Simulation summary

Crystal & Space group & System & Functional & Computed smallest direct gap [eV] & experimental value \\
\hline
orthorhombic indium gallium aluminum phosphide InGa2AlP4 & Amm2, No. 38 & -3% biaxial strain in the (100) plane & GW (G₀W₀@PBE) & 1.554 & - \\
LaLuO3 & P3m1 & +1% uniaxial strain along [0001] & PBE0@PBE & 6.988 & LaLuO3 (Pnma): optical gap 5.6 eV (at an unstated temperature, on a single crystal) \\
tetragonal sodium gallium selenide NaGaSe2 & I4/mcm, No. 140 & - & PBE & 1.693 & - \\
alpha-Si3N4 & P31c, No. 159 & - & PBE+D3(BJ) & 4.648 & optical gap 5.6 eV (powder, diffuse reflectance edge) \\
cubic KGeI3 & - & - & B3LYP & 1.268 & - \\
rutile GeO2 & P42/mnm & -1% biaxial strain in the (001) plane & HSE06 & 3.294 & unstrained GeO2 (rutile, P42/mnm): band gap 4.68 eV \\
monoclinic H2 K1 O3 P1 Se1 & Cm, No. 8 & - & PBEsol & 3.927 & - \\
trigonal indium aluminum nitride In3Al5N8 & P3m1, No. 156 & +1.5% shear strain between [1-100] and [0001] & PBEsol & 0.389 & - \\
monoclinic cadmium mercury zinc sulfide CdHgZn2S4 & Cm, No. 8 & -1% biaxial strain in the (100) plane & PBEsol & 0.782 & - \\
hexagonal Se1 Te1 W1 & P-6m2, No. 187 & - & LDA & 0.612 & - \\
rhombohedral In1 S1 Se1 Tl1 & R3m, No. 160 & - & AM05 & 0.719 & - \\
stishovite (SiO2) & P42/mnm & - & HSEsol & 7.455 & optical gap 8.75 eV (single crystal, 290 K, optical absorption threshold) \\